Simulation summary

crystal, space group, case, lab value, method, remark, result
YB₆, Pm3̄m, -, "bulk modulus = 165.9 GPa (cubic CaB6-type, 300 K, synchrotron X-ray diffraction in diamond anvil cell)", DFT-r2SCAN, -, incompressibility 180 GPa
CdHgV₄O₈, F4̄3m, -, -, DFT-PBE, not the ground state, largest atomic spin magnetic moment 2.051 Bohr magnetons
LiRuZn₂, Fm3̄m, using the ScRuZn₂ cell parameters, -, DFT-r2SCAN, doubtful, density of states N(E) averaged over approximately EF ± 0.2 eV 0.526 states/eV per atom
SnPt₃, Pm3̄m, using the VPt₃ cell parameters, -, PET-OMat-S (machine-learned potential), without LO-TO splitting, highest optical phonon frequency at Γ 219 1/cm
Ba2TiSnO6, P4/mmm, "-3% biaxial strain in the (110) plane, other dimensions held", -, DFT-PBE, -, energy difference ΔE with respect to the unstrained lattice 31.30 meV per atom; mean in-plane stress (negative in compression) -12.96 GPa
Hg₂Cd₄Se₃Te₃, P3m1, -, -, Stillinger-Weber (force field), -, C44 19.36 GPa; isotropic Poisson ratio (VRH) 0.303; aggregate compressional wave velocity VP 3.377 km s⁻¹; polycrystalline transverse sound velocity 1.794 km s⁻¹; Debye temperature ΘD from the average sound velocity 190.5 K
ZnCdTe₂, P4/mmm, -, -, DFT-PBEsol, -, density of states N(E) averaged over approximately EF ± 0.2 eV 0.486 states/eV per atom; mean Fermi speed 5.478 10⁵ m/s
ZnZrH6, R-3m, at 10 GPa, -, revPBE, -, calculated bandgap 0.00 eV
NbSe₂, -, two-dimensional crystal, -, DFT-PBE, doubtful: it includes the strain energy of another functional's geometry, E_f -0.85 eV atom⁻¹
ZrPtGe, F4̄3m, -, -, DFT-PBE, -, lowest optical-branch frequency at the BZ center (negative for an imaginary mode) 170.5 1/cm; mean electronic dielectric constant ε∞ 17.82; long-wavelength refractive index n∞ averaged over polarisation directions 4.221; optical anisotropy Δn (ne − no) 0.000
CdHg₅Te₆, P31m, -, -, DFT-PBEsol, -, incompressibility 41 GPa
Co₃Pt₂Cu₃Al₈, Pmm2, -, -, vdW-DF-C09, doubtful: the smearing may have much effect on the result, magnetic moment 0.04 Bohr magnetons per atom
CdAlGaTe4, I-4, -, -, DFT-PBE, doubtful, electron band mass 0.15 m0
CdHgO₂, P4/mmm, +0.75% [100] uniaxial strain, unstrained CdHgO2 (C2/m): volume = 15.04 Å³/atom (diffraction), DFT-PBEsol, -, mean atomic volume 13.7 Å3/atom
YLuO3, P3m1, "+3.6% biaxial strain in the (0001) plane, other dimensions held", -, DFT-PBE, without LO-TO splitting, highest optical phonon frequency at Γ 476 1/cm
KCo₂Zn₉, P6/mmm, -, -, optB88-vdW, -, calculated bandgap 0.00 eV
Ge₂Ga₂Te₅, P3̄m1, using the Ge₂Sb₂Te₅ cell parameters, -, rVV10, without LO-TO splitting, highest optical phonon frequency at Γ 154 1/cm
scheelite SrWO₄, I4₁/a, 10 GPa, -, HSE06@PBE, -, calculated minimum vertical band gap 6.338 eV
PdNi, C2/m, -, -, DFT-PBEsol, -, density of states N(E) averaged over approximately EF ± 0.2 eV 1.549 states/eV per atom; spin polarization near EF -74.43 %; largest atomic spin magnetic moment 0.845 Bohr magnetons
CrTiCN, Cm, -, -, DFT-PBEsol, -, mean atomic volume 9.0 Å3/atom
CrFeAs2, P-3m1, -, -, DFT-r2SCAN, -, magnetic moment 1.18 Bohr magnetons per atom
LiCoF₄, P2₁/c, -3% [100] uniaxial strain, -, DFT-PBE, not the ground state, magnetic moment 0.67 Bohr magnetons per atom
1T-SnSe₂, P3̄m1, 1 GPa, -, DFT (LDA), -, lowest optical-branch frequency at the BZ center (negative for an imaginary mode) 135.3 1/cm
Al₂TaNbO₈, Pnc2, -, -, MACE-MPA-0 (machine-learned potential), -, lowest optical-branch frequency at the BZ center (negative for an imaginary mode) 82.64 1/cm
cubic perovskite CaVO₃, -, 3 GPa, -, DFT-PBE, -, calculated bandgap 0.00 eV
GeBiSbTe₄, -, two-dimensional crystal, -, DFT-PBE, -, cell length a 4.324 Å; average nearest-neighbor distance ⟨dNN⟩ 3.025 Å; thickness t measured between outermost atomic centres 10.96 Å
InAl2Sb3, I-4m2, -, -, DFT (LDA), -, lowest optical-branch frequency at the BZ center (negative for an imaginary mode) 46.38 1/cm
wurtzite InN, P6₃mc, -, bulk modulus = 126 GPa (wurtzite), DFT (LDA), -, incompressibility 146 GPa
SrAl₂TiO₆, Imm2, -3% biaxial strain parallel to (010), -, DFT-HSE06, -, calculated minimum vertical band gap 3.795 eV
Hf₂SSe₂Te, P3m1, 2 GPa, -, PBE+D3(BJ), -, mean atomic volume 23.4 Å3/atom
W₄Se₅Te₃, P3m1, -, -, PBE+D3(BJ), -, mean atomic volume 21.4 Å3/atom
cubic CsSnI₃, -, -, "a = 6.219 Å (α, cubic perovskite, high-temperature phase, stable above 426 K)", DFT-PBEsol, -, cell length a 6.161 Å; crystal density 4.489 g/cm3; average nearest-neighbor distance ⟨dNN⟩ 3.336 Å